Computed values

Formula, Symmetry, Case, Method, Remark, Result, lab value
KSr2AsCl2, P-6m2, -, DFT-PBEsol, -, stiffness matrix element C33 54.10 GPa; stiffness matrix element C44 9.64 GPa; VRH Poisson's ratio 0.287; polycrystalline longitudinal sound velocity 3.700 km/s; S-wave velocity of the polycrystalline material 2.023 km/s; Debye temperature from elastic constants 214.2 K, -
ordered Sc0.5Al0.5N, P4/mmm, -, DFT-r2SCAN, -, stiffness matrix element C33 409.9 GPa; stiffness matrix element C44 217.8 GPa, -
GaS, R-3m, -, DFT (LDA), -, stiffness matrix element C33 41.91 GPa; stiffness matrix element C44 12.78 GPa; VRH Poisson's ratio 0.235, -
STAS (Sr3Al3Si2TaO14), -, -, DFT-PBEsol, -, stiffness matrix element C33 204.9 GPa; stiffness matrix element C44 60.05 GPa; VRH Poisson's ratio 0.284; polycrystalline longitudinal sound velocity 6.140 km/s; S-wave velocity of the polycrystalline material 3.373 km/s; Debye temperature from elastic constants 480.2 K, -
In2GaAlO6, P-6m2, -, DFT-PBE, -, stiffness matrix element C33 274.5 GPa; stiffness matrix element C44 97.10 GPa; VRH Poisson's ratio 0.303; polycrystalline longitudinal sound velocity 6.833 km/s; S-wave velocity of the polycrystalline material 3.635 km/s; Debye temperature from elastic constants 533.6 K, -
ordered CdSe0.5Te0.5, P3m1, -, DFT-PBE, -, stiffness matrix element C33 67.20 GPa; stiffness matrix element C44 11.49 GPa; VRH Poisson's ratio 0.345; polycrystalline longitudinal sound velocity 3.249 km/s; S-wave velocity of the polycrystalline material 1.579 km/s; Debye temperature from elastic constants 164.7 K, -
hexagonal diamond Sn, P63/mmc, -, DFT-PBE, -, stiffness matrix element C33 75.49 GPa; stiffness matrix element C44 17.60 GPa; VRH Poisson's ratio 0.243; HV (empirical estimate) 3.228 GPa; polycrystalline longitudinal sound velocity 3.453 km/s; S-wave velocity of the polycrystalline material 2.011 km/s, "Sn (I41/amd): Vickers hardness 7 kgf/mm², or 0.069 GPa (microhardness), longitudinal speed of sound 3.32 km/s (polycrystal, 295 K), transverse speed of sound 1.67 km/s (polycrystal, 295 K); Sn (beta (white tin), I41/amd): Poisson's ratio 0.33"
PbSiS4, P-4m2, -, PBE+D3(BJ), -, stiffness matrix element C33 26.81 GPa; stiffness matrix element C44 11.09 GPa; VRH Poisson's ratio 0.283, -
MgSiN2, R3m, -, DFT-PBEsol, -, stiffness matrix element C33 353.8 GPa; stiffness matrix element C44 55.76 GPa; VRH Poisson's ratio 0.282; polycrystalline longitudinal sound velocity 9.334 km/s; S-wave velocity of the polycrystalline material 5.146 km/s; Debye temperature from elastic constants 771.2 K, "MgSiN2 (Pna21): Poisson's ratio 0.246 (powder), longitudinal speed of sound 10.33 km/s (polycrystal), transverse speed of sound 5.99 km/s (polycrystal), Debye temperature 900 K (polycrystal, from elastic constants)"
2H-WTe2, -, -, DFT (LDA), -, stiffness matrix element C33 74.33 GPa; stiffness matrix element C44 32.28 GPa; VRH Poisson's ratio 0.185, -
Sc5N4P, R-3m, -, DFT-PBE, -, stiffness matrix element C33 324.8 GPa; stiffness matrix element C44 119.0 GPa, -
ordered GaP0.5As0.5, P3m1, -, DFT-r2SCAN, -, stiffness matrix element C33 169.5 GPa; stiffness matrix element C44 46.71 GPa; VRH Poisson's ratio 0.230; HV (empirical estimate) 7.946 GPa; polycrystalline longitudinal sound velocity 5.622 km/s; S-wave velocity of the polycrystalline material 3.330 km/s, -
ordered Hg0.5Mg0.5Se, P3m1, -, DFT-PBEsol, -, stiffness matrix element C33 73.75 GPa; stiffness matrix element C44 11.42 GPa; VRH Poisson's ratio 0.373; polycrystalline longitudinal sound velocity 3.406 km/s; S-wave velocity of the polycrystalline material 1.533 km/s; Debye temperature from elastic constants 170.5 K, -
Cu2ScGaO4, P-3m1, -, DFT-PBEsol, -, stiffness matrix element C33 440.6 GPa; stiffness matrix element C44 22.89 GPa, -
Th2BiO2I, P4mm, -, DFT-r2SCAN, doubtful: it relaxed to a cell whose proportions differ from the given one's by over 8%, stiffness matrix element C33 14.50 GPa; stiffness matrix element C44 16.26 GPa; VRH Poisson's ratio 0.139; polycrystalline longitudinal sound velocity 2.588 km/s; S-wave velocity of the polycrystalline material 1.676 km/s; Debye temperature from elastic constants 185.7 K, -
In2BP2As, P3m1, -, DFT-PBEsol, -, stiffness matrix element C33 180.5 GPa; stiffness matrix element C44 28.81 GPa; VRH Poisson's ratio 0.348; HV (empirical estimate) 3.679 GPa, -
Sc2O2Se, I4/mmm, -, DFT-PBE, -, stiffness matrix element C33 170.9 GPa; stiffness matrix element C44 2.59 GPa; harmonic average of the effective mass of holes over crystal directions 0.490 m0, -
1T-HfSe2, -, -, PBE+D3(BJ), -, stiffness matrix element C33 46.32 GPa; stiffness matrix element C44 14.31 GPa, -
Se, P3121, -, PBE+D3(BJ), -, stiffness matrix element C33 98.57 GPa; stiffness matrix element C44 37.19 GPa; VRH Poisson's ratio 0.220, "C33 74.1 GPa, C44 14.9 GPa (hexagonal, single crystal, 300 K), Poisson's ratio 0.27"
InGa2P3, P3m1, in the InGa2As3 lattice, DFT-PBEsol, -, stiffness matrix element C33 107.8 GPa; stiffness matrix element C44 34.99 GPa; VRH Poisson's ratio 0.151; polycrystalline longitudinal sound velocity 4.875 km/s; S-wave velocity of the polycrystalline material 3.126 km/s; Debye temperature from elastic constants 351.8 K, -
Ba2CaMoO6, I4/m, -, DFT-PBE, -, stiffness matrix element C33 210.1 GPa; stiffness matrix element C44 12.22 GPa; VRH Poisson's ratio 0.364, -
wurtzite CdS, P63mc, -, AM05, -, stiffness matrix element C33 85.76 GPa; stiffness matrix element C44 14.44 GPa; VRH Poisson's ratio 0.364; polycrystalline longitudinal sound velocity 4.076 km/s; S-wave velocity of the polycrystalline material 1.882 km/s; Debye temperature from elastic constants 214.9 K, "C33 93.8 GPa, C44 14.58 GPa (B4 (α-ZnS type), 300 K), Poisson's ratio 0.38, longitudinal speed of sound 4.47 km/s, transverse speed of sound 1.84 km/s (wurtzite), Debye temperature 215 K (wurtzite, calorimetric, low-temperature limit)"
tetragonal PbTiO3, -, -, PBE+U, -, stiffness matrix element C33 38.42 GPa; stiffness matrix element C44 36.78 GPa; VRH Poisson's ratio 0.240; polycrystalline longitudinal sound velocity 3.931 km/s; S-wave velocity of the polycrystalline material 2.300 km/s; Debye temperature from elastic constants 314.5 K, "C33 60 GPa (single crystal, Brillouin scattering), C44 65.1 GPa (Brillouin scattering), Poisson's ratio 0.2 (tetragonal perovskite), Debye temperature 337 K (polycrystal, calorimetric, specific heat)"
Al2NP, P-4m2, -, DFT (LDA), -, stiffness matrix element C33 166.5 GPa; stiffness matrix element C44 87.04 GPa; VRH Poisson's ratio 0.297; HV (empirical estimate) 9.203 GPa; polycrystalline longitudinal sound velocity 8.627 km/s; S-wave velocity of the polycrystalline material 4.639 km/s, -
Y2O3, P-4m2, -, DFT-r2SCAN, -, stiffness matrix element C33 216.7 GPa; stiffness matrix element C44 26.75 GPa; VRH Poisson's ratio 0.321; polycrystalline longitudinal sound velocity 6.154 km/s; S-wave velocity of the polycrystalline material 3.162 km/s; Debye temperature from elastic constants 421.6 K, "Y2O3 (Ia-3): Poisson's ratio 0.299 (polycrystal, 99.7% dense, ultrasonic), Debye temperature 460 K (approximate); Y2O3 (cubic, Ia-3): longitudinal speed of sound 6.66 km/s (polycrystal, 298 K, resonance), transverse speed of sound 3.609 km/s (polycrystal, 298 K, resonance)"
wurtzite SiGe, P63mc, -, GFN1-xTB (tight binding), -, stiffness matrix element C33 150.5 GPa; stiffness matrix element C44 29.79 GPa; VRH Poisson's ratio 0.286; HV (empirical estimate) 5.706 GPa; polycrystalline longitudinal sound velocity 5.907 km/s; S-wave velocity of the polycrystalline material 3.235 km/s, -
ordered Si0.5Sn0.5, P-6m2, -, DFT (LDA), -, stiffness matrix element C33 152.4 GPa; stiffness matrix element C44 32.36 GPa, -
CdI2, P42/nmc, -, DFT (LDA), -, stiffness matrix element C33 18.06 GPa; stiffness matrix element C44 8.39 GPa; VRH Poisson's ratio 0.319, "CdI2 (CdI2 type, P-3m1): Poisson's ratio 0.305 (298 K, Hill average from single-crystal constants, Brillouin scattering)"
SnSi5, P3m1, -, DFT-r2SCAN, -, stiffness matrix element C33 181.9 GPa; stiffness matrix element C44 50.76 GPa; VRH Poisson's ratio 0.221; HV (empirical estimate) 8.606 GPa; polycrystalline longitudinal sound velocity 7.044 km/s; S-wave velocity of the polycrystalline material 4.217 km/s, -
wurtzite BeTe, -, -, PBE+D3(BJ), -, stiffness matrix element C33 145.6 GPa; stiffness matrix element C44 34.44 GPa, -
hexagonal ZnTe, P63mc, -, DFT (LDA), -, stiffness matrix element C33 109.3 GPa; stiffness matrix element C44 21.25 GPa; VRH Poisson's ratio 0.297; polycrystalline longitudinal sound velocity 3.908 km/s; S-wave velocity of the polycrystalline material 2.101 km/s; Debye temperature from elastic constants 231.8 K, "ZnTe (F-43m): Poisson's ratio 0.3, longitudinal speed of sound 3.8 km/s (298 K), Debye temperature 219.3 K (calorimetric, extrapolated to 0 K)"
InGaSe3, R32, -, DFT-PBEsol, -, stiffness matrix element C33 100.9 GPa; stiffness matrix element C44 11.99 GPa; VRH Poisson's ratio 0.379; polycrystalline longitudinal sound velocity 3.926 km/s; S-wave velocity of the polycrystalline material 1.736 km/s; Debye temperature from elastic constants 204.2 K, -